Simulation summary

Q: What does PBE+D3(BJ) give for Sn$_3$S$_4$Se$_2$ (space group #164) ((0001) biaxial strain, ε = +0.75%)?
A: The a is 3.751 Å, the cell parameter along the c axis is 17.44 Å, the mass per unit volume is 5.020 g cm⁻³, the average nearest-neighbour interatomic distance is 2.627 Å, the shortest S–X distance (X in the first shell) is 2.605 Å and the maximum first-shell bond length around sulfur is 2.608 Å.

Q: What does GGA-PBE give for Rb$_7$CrAs$_4$ (space group #31)?
A: The a is 10.76 Å, the lattice parameter b is 9.588 Å and the cell parameter along the c axis is 8.724 Å.

Task: estimate the GGA-PBEsol result for berlinite (aluminum orthophosphate) (space group #152).
Answer: a 4.979 Å, cell parameter along the c axis 11.04 Å, mass per unit volume 2.563 g cm⁻³, average nearest-neighbour interatomic distance 1.579 Å, shortest Al–X distance (X in the first shell) 1.754 Å and maximum first-shell bond length around aluminum 1.760 Å
When it is measured, a = 4.942, c = 10.97 Å (berlinite, α-quartz type) and the density is 2.62 g/cm³ (berlinite, calculated from X-ray cell).

Task: estimate the r²SCAN result for NaBaNbBiO$_6$ (space group #216).
Answer: a 8.370 Å, mass per unit volume 6.322 g cm⁻³, average nearest-neighbour interatomic distance 2.199 Å, shortest Ba–X distance (X in the first shell) 2.961 Å and maximum first-shell bond length around barium 2.961 Å

Q: What does GGA-PBEsol give for In2TlGaTe4 (space group I222) (-3.6% biaxial strain in the (100) plane)?
A: The a is 7.078 Å, the lattice parameter b is 7.991 Å, the cell parameter along the c axis is 8.022 Å, the mass per unit volume is 7.423 g cm⁻³, the average nearest-neighbour interatomic distance is 2.864 Å and the shortest In–X distance (X in the first shell) is 2.817 Å.

Q: What does GGA-PBEsol give for TaHfC$_2$ (space group #123) (at 5 GPa)?
A: The a is 3.181 Å, the cell parameter along the c axis is 4.477 Å, the mass per unit volume is 14.05 g cm⁻³, the average nearest-neighbour interatomic distance is 2.239 Å and the average distance from the Hf site to its 6 nearest neighbors is 2.246 Å.
In the lab, Ta0.5Hf0.5C (alloy, rock salt, Fm-3m) at ambient pressure shows a density of 13.6 g/cm³ (X-ray diffraction).

Q: What does r²SCAN give for Ca$_2$Au$_2$Pb (space group #127) (uniaxial strain ε = -1% along [110])?
A: The a is 7.994 Å, the cell parameter along the c axis is 3.907 Å, the mass per unit volume is 9.064 g cm⁻³, the average nearest-neighbour interatomic distance is 2.954 Å, the shortest Au–X distance (X in the first shell) is 2.786 Å and the maximum first-shell bond length around gold is 3.177 Å.
As measured, unstrained Ca2Au2Pb (P4/mbm) has a = 8.038, c = 3.825 Å (293 K, diffraction).

Q: What does GGA-PBEsol give for CoPd2Ni (space group P3m1)?
A: The a is 2.646 Å, the cell parameter along the c axis is 8.397 Å, the mass per unit volume is 10.78 g cm⁻³ and the average nearest-neighbour interatomic distance is 2.495 Å.

Task: estimate the GGA-PBE result for Fe$_3$PtNi$_2$ (space group #12).
Answer: a 8.217 Å, lattice parameter b 3.642 Å, cell parameter along the c axis 5.188 Å, mass per unit volume 10.86 g cm⁻³, average nearest-neighbour interatomic distance 2.528 Å and conventional unit cell angle β 109.0 deg

Q: What does GGA-PBE give for Ga5AlN3Sb3 (space group Pm) (+2% biaxial strain in the (010) plane)?
A: The a is 7.996 Å, the lattice parameter b is 3.252 Å, the cell parameter along the c axis is 11.03 Å, the mass per unit volume is 4.572 g cm⁻³, the average nearest-neighbour interatomic distance is 2.184 Å and the shortest Al–X distance (X in the first shell) is 1.844 Å.

Task: estimate the r²SCAN result for ordered In$_{1.5}$Al$_{0.5}$BN$_3$ (space group #8) (at 5 GPa).
Answer: a 11.98 Å, lattice parameter b 3.115 Å, cell parameter along the c axis 7.192 Å, mass per unit volume 6.094 g cm⁻³, average nearest-neighbour interatomic distance 1.731 Å and shortest N–X distance (X in the first shell) 1.487 Å

Q: What does r²SCAN give for BaCaHfZrO6 (space group I-4)?
A: The a is 5.752 Å, the cell parameter along the c axis is 8.344 Å, the mass per unit volume is 6.533 g cm⁻³ and the average nearest-neighbour interatomic distance is 2.187 Å.

Q: What does GGA-PBEsol give for LaYTa$_2$O$_8$ (space group #5)?
A: The a is 7.056 Å, the lattice parameter b is 11.13 Å, the cell parameter along the c axis is 5.085 Å, the mass per unit volume is 7.759 g cm⁻³, the average nearest-neighbour interatomic distance is 1.974 Å and the conventional unit cell angle β is 129.7 deg.

Task: estimate the GGA-PBE result for NiSn$_2$Sb$_2$ (space group #164) (at 2 GPa).
Answer: a 3.357 Å, cell parameter along the c axis 24.22 Å, mass per unit volume 7.584 g cm⁻³, average nearest-neighbour interatomic distance 3.000 Å and average distance from the Ni site to its 6 nearest neighbors 2.466 Å

Task: estimate the GGA-PBEsol result for In$_2$GaBN$_4$ (space group #6).
Answer: a 5.101 Å, lattice parameter b 3.199 Å, cell parameter along the c axis 5.705 Å, mass per unit volume 6.534 g cm⁻³, average nearest-neighbour interatomic distance 1.807 Å and conventional unit cell angle β 90.73 deg

Task: estimate the PBE+D3(BJ) result for ordered In$_{0.75}$Ga$_{0.25}$Te$_{0.5}$Se$_{0.5}$ (space group #156) (uniaxial strain ε = -4.5% along [1$\bar{1}$00]).
Answer: a 3.998 Å, cell parameter along the c axis 16.97 Å, mass per unit volume 5.683 g cm⁻³, average nearest-neighbour interatomic distance 2.679 Å, shortest Ga–X distance (X in the first shell) 2.620 Å and maximum first-shell bond length around gallium 2.684 Å

Q: What does GGA-PBEsol give for Cd4SeTe3 (space group R3m) (+3% biaxial strain in the (10-10) plane)?
A: The a is 4.457 Å, the cell parameter along the c axis is 45.58 Å, the mass per unit volume is 5.629 g cm⁻³, the average nearest-neighbour interatomic distance is 2.763 Å, the shortest Cd–X distance (X in the first shell) is 2.673 Å and the maximum first-shell bond length around cadmium is 2.859 Å.

Task: estimate the GGA-PBEsol result for Ir$_2$Co$_3$Ni (space group #12) (uniaxial strain ε = -1.2% along [001]).
Answer: a 11.04 Å, lattice parameter b 2.591 Å, cell parameter along the c axis 5.041 Å, mass per unit volume 14.62 g cm⁻³, average nearest-neighbour interatomic distance 2.485 Å and shortest Ir–X distance (X in the first shell) 2.468 Å

Task: estimate the r²SCAN result for SnWO$_5$ (space group #9) (uniaxial strain ε = -1% along [010]).
Answer: a 13.06 Å, lattice parameter b 4.800 Å, cell parameter along the c axis 5.547 Å, mass per unit volume 7.574 g cm⁻³, average nearest-neighbour interatomic distance 1.874 Å and shortest Sn–X distance (X in the first shell) 1.942 Å

Task: estimate the GGA-PBEsol result for Mn$_2$SiTeO$_7$ (space group #8) ((001) biaxial strain, ε = -0.8%).
Answer: a 6.269 Å, lattice parameter b 8.076 Å, cell parameter along the c axis 5.091 Å, mass per unit volume 4.875 g cm⁻³, average nearest-neighbour interatomic distance 1.810 Å and shortest Si–X distance (X in the first shell) 1.692 Å

Q: What does PBE+D3(BJ) give for PtO$_2$ (platinum(IV) oxide) (space group #186) (uniaxial strain ε = -3% along [1$\bar{1}$00])?
A: The a is 3.081 Å, the cell parameter along the c axis is 8.547 Å, the mass per unit volume is 10.54 g cm⁻³, the average nearest-neighbour interatomic distance is 2.028 Å, the shortest Pt–X distance (X in the first shell) is 2.028 Å and the maximum first-shell bond length around platinum is 2.044 Å.
In the lab, unstrained PtO2 (P-3m1) shows a density of 10.2 g/cm³. In the lab, unstrained PtO2 (P63mc) shows a = 3.1, c = 8.32 Å (powder).

Task: estimate the GGA-PBEsol result for MgCdZnO$_3$ (space group #8) (at 4 GPa).
Answer: a 11.00 Å, lattice parameter b 3.288 Å, cell parameter along the c axis 4.669 Å, mass per unit volume 5.428 g cm⁻³, average nearest-neighbour interatomic distance 1.985 Å and shortest Mg–X distance (X in the first shell) 1.943 Å

Task: estimate the GGA-PBEsol result for HfSn$_3$O$_8$ (space group #47) (at 6 GPa).
Answer: a 3.520 Å, lattice parameter b 5.028 Å, cell parameter along the c axis 7.182 Å, mass per unit volume 8.656 g cm⁻³, average nearest-neighbour interatomic distance 2.166 Å and shortest O–X distance (X in the first shell) 2.165 Å

Q: What does GGA-PBEsol give for L11 PtCu (space group R-3m)?
A: The a is 2.704 Å, the cell parameter along the c axis is 12.71 Å, the mass per unit volume is 16.02 g cm⁻³ and the average nearest-neighbour interatomic distance is 2.631 Å.
Experimentally, it has a = 2.7, c = 12.9 Å (L1_1 (rhombohedral, ordered)). Experimentally, PtCu (hongshiite, R-3m) has a density of 15.75 g/cm³.

Q: What does PBE+D3(BJ) give for SbBP$_2$ (space group #156)?
A: The a is 3.404 Å, the cell parameter along the c axis is 19.86 Å, the mass per unit volume is 4.863 g cm⁻³ and the average nearest-neighbour interatomic distance is 2.229 Å.

Q: What does DFT-LDA give for PbSi$_7$C$_8$ (space group #156)?
A: The a is 3.135 Å, the cell parameter along the c axis is 20.69 Å, the mass per unit volume is 4.713 g cm⁻³, the average nearest-neighbour interatomic distance is 1.888 Å, the shortest Si–X distance (X in the first shell) is 1.820 Å and the maximum first-shell bond length around silicon is 1.913 Å.

Task: estimate the GGA-PBEsol result for ordered Sc$_{0.8}$Al$_{0.2}$N (space group #12).
Answer: a 10.29 Å, lattice parameter b 3.107 Å, cell parameter along the c axis 7.608 Å, mass per unit volume 4.328 g cm⁻³, average nearest-neighbour interatomic distance 2.169 Å and conventional unit cell angle β 119.2 deg

Task: estimate the PBE+D3(BJ) result for SrHgPBr (space group Pmm2) (-1% uniaxial strain along [010]).
Answer: a 4.545 Å, lattice parameter b 5.858 Å, cell parameter along the c axis 4.347 Å, mass per unit volume 5.726 g cm⁻³, average nearest-neighbour interatomic distance 2.759 Å and shortest Br–X distance (X in the first shell) 3.089 Å

Q: What does r²SCAN give for Mo$_2$Ru$_2$CN$_3$ (space group #156) (at 4 GPa)?
A: The a is 2.889 Å, the cell parameter along the c axis is 11.33 Å, the mass per unit volume is 9.084 g cm⁻³, the average nearest-neighbour interatomic distance is 2.043 Å, the shortest C–X distance (X in the first shell) is 2.041 Å and the maximum first-shell bond length around carbon is 2.267 Å.

Task: estimate the GGA-PBEsol result for ordered InGa$_{0.5}$Al$_{0.5}$O$_3$ (space group #8).
Answer: a 12.13 Å, lattice parameter b 3.127 Å, cell parameter along the c axis 6.399 Å, mass per unit volume 6.018 g cm⁻³, average nearest-neighbour interatomic distance 1.936 Å and conventional unit cell angle β 106.2 deg

Task: estimate the PBE+D3(BJ) result for ScHS$_2$ (space group #36) ((010) biaxial strain, ε = +0.5%).
Answer: a 3.738 Å, lattice parameter b 15.89 Å, cell parameter along the c axis 5.110 Å, mass per unit volume 2.410 g cm⁻³, average nearest-neighbour interatomic distance 1.954 Å and shortest S–X distance (X in the first shell) 1.367 Å

Q: What does GGA-PBE give for PbSrZr$_2$O$_6$ (space group #123) (at 6 GPa)?
A: The a is 4.128 Å, the cell parameter along the c axis is 8.261 Å, the mass per unit volume is 6.762 g cm⁻³, the average nearest-neighbour interatomic distance is 2.230 Å, the shortest Zr–X distance (X in the first shell) is 2.057 Å and the maximum first-shell bond length around zirconium is 2.074 Å.